Simulation summary

Q: What does PET-OMat-S (machine-learned potential) give for PbCdGeS4 (I-4) (+1.2% biaxial strain in the (001) plane)?
A: The volume is 30 Å³/atom.

Q: What does GGA-PBEsol give for SnGe2SiO8 (Imm2, orthorhombic) (pressurized to 4 GPa)?
A: The mean electron effective mass is 0.27 m_e.

Q: What does PET-OMat-S (machine-learned potential) give for ScZrCo2In (Cmmm, orthorhombic) (remark: without LO-TO splitting)?
A: The highest zone-center phonon frequency is 221 cm-1.

Task: estimate the WC result for Mn4HgPb (P-6m2, hexagonal) (+1.2% equibiaxial strain in (10-10)).
Answer: net magnetic moment 0.0 μB/atom

Measurements on SrTiO3 (I4/mcm) find a volume of 11.84 Å³/atom (diffraction).
Q: What does DFT-LDA give for tetragonal strontium titanium trioxide (I4/mcm, tetragonal)?
A: The volume is 11 Å³/atom.

Q: What does HSE06@PBE give for an ultrathin sheet of ordered W0.5Mo0.5Te2 (in-plane uniaxial ε = +1.5%, ⊥ shortest lattice translation)?
A: The electron affinity is 3.3 eV.

Q: What does LAK give for La2AgPbSb4 (P-4m2)?
A: The density of states within about 0.2 eV of the Fermi level is 0.264 states/eV per atom.

Q: What does HSE06@PBE give for ordered GeS0.125Se0.875 (Pm, monoclinic) (-3% equibiaxial strain in (001)) (remark: doubtful: the step to a band edge, which was taken from another method's bands, may not hold here)?
A: The theoretical band gap is 0.4 eV.

Q: What does rev-vdW-DF2 give for VPt2Se6 (P-3m1, trigonal)?
A: The net magnetic moment is 0.1 μB/atom.

Q: What does GFN1-xTB (tight binding) give for Ge3C (P3m1, trigonal)?
A: The density of states within about 0.2 eV of the Fermi level is 0.128 states/eV per atom, the shear modulus (Hill average) is 31.28 GPa, the Young's modulus (Hill average) is 84.55 GPa, the elastic constant C11 is 128.6 GPa, the elastic constant C12 is 82.77 GPa and the elastic constant C13 is 57.32 GPa.

Task: estimate the HSE06@PBE result for HfZrN2F2 (P-4m2, tetragonal) (ε_[110] = +2%, uniaxial).
Answer: theoretical band gap 5.0 eV

Task: estimate the DFT-LDA result for Sr2HfPbO6 (P4/mmm, tetragonal).
Answer: theoretical band gap 0.6 eV

Task: estimate the PBE+D3(BJ) result for NbReS3Se (P3m1, trigonal).
Answer: formation energy -0.7 eV/atom

Q: What does GGA-PBEsol give for NdNiPdAl3 (P63/mmc) (-1% biaxial strain in the (0001) plane)?
A: The strain normal to the (0001) plane is 0.635 %.

Q: What does r²SCAN give for InAlO3 (Pm-3m)?
A: The bulk modulus is 206 GPa.

Q: What does vdW-DF give for Ag2InGaO4 (C2/m, monoclinic)?
A: The mean electron effective mass is 0.29 m_e.

Q: What does MACE-MPA-0+D3(BJ) (machine-learned potential) give for CaAl2HfO6 (R32, rhombohedral) (remark: without LO-TO splitting)?
A: The highest zone-center phonon frequency is 801 cm-1.

Q: What does GGA-PBEsol give for TbYNi4 (F-43m, cubic) (ε_biax = +2% in the (001) plane, all other strains zero)?
A: The net magnetic moment is 1.0 μB/atom.

Q: What does PET-OMat-S (machine-learned potential) give for Ru5Rh (P-3m1, trigonal) (-1.2% equibiaxial strain in (0001))?
A: The volume is 14 Å³/atom.

Q: What does GGA-PBEsol give for Sr3HfTi2O9 (P4/mmm, tetragonal) (+0.5% equibiaxial strain in (100))?
A: The volume is 13 Å³/atom.

Q: What does PW91 give for Cu6InSn (P4/mmm, tetragonal)?
A: The theoretical band gap is 0.0 eV.

Q: What does GGA-PBEsol give for W3MoB8 (P3m1) (remark: doubtful: it includes the strain energy of another functional's geometry)?
A: The formation energy is -0.4 eV/atom.

Q: What does GGA-PBE give for FeCoGeSi (P2_1, monoclinic)?
A: The net magnetic moment is 0.3 μB/atom.

Task: estimate the GGA-PBEsol result for SrCa2F6 (P-3m1, trigonal) (-2.4% equibiaxial strain in (0001)).
Answer: volume 14 Å³/atom